When trigonal Ni₂Li₁₃N₅ (P3̄m1) is calculated with DFT (r2SCAN), the magnetic moment per atom is 0.00 μB per atom.
When tetragonal RuNbTi₂ (P4/nmm) is calculated with DFT (PBEsol), the crystallographic density Dx is 7.80 g/cm3 and the density of states at the Fermi level is 1.01 per eV per atom.
When rhombohedral Nb₄HfBC₄ (R3̄m) is calculated with DFT (r2SCAN), the crystallographic density Dx is 8.66 g/cm3, the ΔE vs. competing phases is 59 meV per atom, the energy of cohesion is 7.61 eV/atom and the density of states at the Fermi level is 0.31 per eV per atom.
We ran DFT (r2SCAN) on tetragonal lithium nickel oxide (LiNiO₂) (I4₁/amd) and found that its maximum atomic magnetic moment μ_max is 0.99 Bohr magnetons, its spontaneous magnetization is 0.36 T, its absolute spin polarisation at the Fermi level is 100 % and its energy of the lowest non-ferromagnetic order relative to the ferromagnetic state is 10 meV per magnetic atom.
We ran DFT (PBE) on W3BP2 (P-62m) and found that its magnetic moment per atom is 0.00 μB per atom.
When monoclinic RhNiCs₂O₆ (C2/c) is calculated with r2SCAN+U, the magnetic moment per atom is 0.00 μB per atom.
When cubic Pd₃Th₃Sb₄ (I4̄3d) is calculated with DFT (PBE), the ΔHf is -1.04 eV/atom.
We ran r2SCAN+rVV10 on orthorhombic arsenic trichloride (AsCl₃) (P2₁2₁2₁) and found that its ΔHf is -0.91 eV/atom.
We ran hybrid DFT (HSE06) on cubic BiRb₂Cs (Fm3̄m) and found that its calculated Eg (direct) is 1.02 eV.
We ran DFT (r2SCAN) on triclinic HfBaSiO₅ (P1̄) and found that its crystallographic density Dx is 6.48 g/cm3 and its energy of cohesion is 6.83 eV/atom.
We ran DFT (r2SCAN) on orthorhombic Fe₂V₃TaB₄ (Amm2) and found that its incompressibility is 261 GPa.
When tetragonal Mn₂BeCs₂Se₄ (P4₂/mcm) is calculated with r2SCAN+rVV10, the maximum atomic magnetic moment μ_max is 4.17 Bohr magnetons, the spontaneous magnetization is 0.00 T and the energy of the lowest non-ferromagnetic order relative to the ferromagnetic state is -109.4 meV per magnetic atom.
Experimentally, Ba2YInSe5 (Cmc21) has a band gap of 2.31 eV (powder, diffuse reflectance). When Ba2YInSe5 (Cmc21) is calculated with DFT (PBE), the calculated E_gap is 1.18 eV.
When EuCN2 (Pnnm) is calculated with the Hubbard-I limit (on PBEsol, with multiplets scaled to measurement), the valence state of the f-block ion (Hubbard-I limit) is 2.
We ran DFT (r2SCAN) on NaPt4Ga2 (P42/mnm) (no spin) and found that its ΔHf is -0.58 eV/atom.
We ran hybrid DFT (HSE06) on orthorhombic AcYSeS₂ (Cmc2₁) and found that its calculated Eg (direct) is 2.13 eV.